First-principles data

According to LAK, Co3LaB4O12 in R32 ((0001) biaxial strain, ε = +3%) has a calculated band gap of 1.84 eV.
According to revPBE+D3(BJ), AlB3N3As in P3m1 (under an applied pressure of 2 GPa) has a calculated band gap of 0.00 eV.
According to DFT (PBEsol), OsPbPAs in P3m1 has a calculated band gap of 0.00 eV.
At the HSE06@PBE level, a sheet of SnS2 shows a calculated band gap of 2.35 eV.
At the HSE06 hybrid DFT level, Si3P4 in P63/m (remark: doubtful: the step to a band edge, which was taken from another method's bands, may not hold here) shows a calculated band gap of 0.55 eV.
According to HSE06 hybrid DFT, TiSrO3 in Pm-3m (under an applied pressure of 20 GPa) has a calculated band gap of 3.57 eV. Experimentally, TiSrO3 (cubic perovskite, Pm-3m) at ambient pressure has a band gap of 3.1 eV.
According to HSE06 hybrid DFT, Ti2SnSrO6 in Fm-3m has a calculated band gap of 2.55 eV.
At the RPBE level, Zr2Sc2O7 in Fd-3m shows a calculated band gap of 1.85 eV.
According to DFT (PBEsol), Al2RuN3 in Pmmn has a calculated band gap of 0.00 eV.
At the HSE06 hybrid DFT level, alpha-BiB3O6 in C2 (-2.4% uniaxial strain along [001]) shows a calculated band gap of 5.22 eV. In experiments on unstrained BiB3O6 (C2), the band gap is 4.55 eV (single crystal).
At the HSE06@PBE level, TaNbO5 in Pm (at 6 GPa) shows a calculated band gap of 3.90 eV.
According to HSE06@PBE, GeSi2O6 in C222 ((010) biaxial strain, ε = -1.6%) has a calculated band gap of 6.40 eV.